KBiO3 [R-3]; PBE; volume per atom 18.0 Å^3/atom
diamond cubic Si [Fd-3m]; r2SCAN; volume per atom 20.1 Å^3/atom [measured: volume = 20.02 Å³/atom (300 K, diffraction)]